Computed values

crystal	symmetry	lab value	theory	result
cubic Ba2YRuO6	Fm-3m, #225	volume = 14.50 Å³/atom (diffraction)	r2SCAN meta-GGA	volume per atom 14.6 Å3/atom
Zn5Se4S	R3m	-	r2SCAN meta-GGA	bulk modulus K 67 GPa
tetragonal Fe2Ni5Al	P4/mmm, #123	-	r2SCAN meta-GGA	theoretical density 8.09 g/cc; decomposition energy (negative if stable) 23 meV per atom; cohesive energy per atom 4.75 eV per atom; total density of states (TDOS) at EF 0.59 per eV per atom
cubic ScRhTe	F-43m, #216	-	AMSET (on r2SCAN's bands)	μe in the photovoltaic cell 178.3 cm2/V·s; hole mobility (μh) of the cell's absorber 300.5 cm2/V·s